LaNiRhAs2 (P4/nmm)
functional: r²SCAN
resistivity at 300 K: 49.0 μΩ cm

cubic Os₂VGa (Fm3̄m)
functional: PBEsol
resistivity at 300 K: 25.4 μΩ cm

MgGa2S4 (I-4)
functional: r²SCAN+rVV10
volume: 21.8 Å³ per atom
measured: MgGa2S4 (C2/c): volume = 20.81 Å³/atom (diffraction)

tetragonal KTl₄F₅ (I4/m)
functional: r²SCAN
density: 7.40 g/cm³
energy above competing phases: 37 meV/atom
cohesive energy: 3.41 eV/atom

antifluorite Na2Se (Fm-3m)
functional: r²SCAN
volume: 26.0 Å³ per atom
measured: volume = 26.31 Å³/atom (diffraction)

orthorhombic TeO₂ (Fdd2)
functional: HSE06
static permittivity: 16.6
measured: TeO2 (P41212): static permittivity = 23.4 (single crystal, 298 K)

BaCrH3 (Pm-3m)
functional: r²SCAN
net moment: 0.92 μB per atom

tetragonal La₂ThO₄Te (P4/mmm)
functional: DD-r²SCANH with spin-orbit coupling
excess of the least direct gap over the band gap by DD-r2SCANH: 0.04 eV

orthorhombic Au₂Sn (Cmcm)
functional: r²SCAN
volume: 21.0 Å³ per atom

cubic CsGeBr3 (Pm-3m)
functional: r²SCAN+rVV10
net moment: 0.00 μB per atom

brenkite (Ca₂(CO₃)F₂)
functional: r²SCAN
density: 3.17 g/cm³
energy above competing phases: 10 meV/atom
cohesive energy: 5.86 eV/atom
measured: density = 3.1 g/cm³ (brenkite, specific gravity)

MoO3·2H2O (P21)
functional: r²SCAN+rVV10
energy of formation: -1.47 eV per atom
measured: H2MoO4(H2O) (yellow, P21/c): formation enthalpy = -1359.8 kJ/mol

trigonal AlSiSe₃ (P3̄1m)
functional: r²SCAN+D4
volume: 22.9 Å³ per atom

SrBrO2(ClO2) (Cm)
functional: r²SCAN
volume: 17.0 Å³ per atom

monoclinic Rb₂Zr₂O₅ (C2/m)
functional: r²SCAN
density-of-states mass of the electrons: 0.50 mₑ
electron mass in the lightest direction: 0.49 mₑ
electron mass in the heaviest direction: 0.53 mₑ
electrons' distance to the next band at their edge: 0.78 eV
density-of-states mass of the holes: 6.33 mₑ
hole mass in the lightest direction: 1.74 mₑ

tetragonal LiBe₂AlS₄ (I4̄)
functional: GW (G0W0@r²SCAN)
calculated band gap: 5.03 eV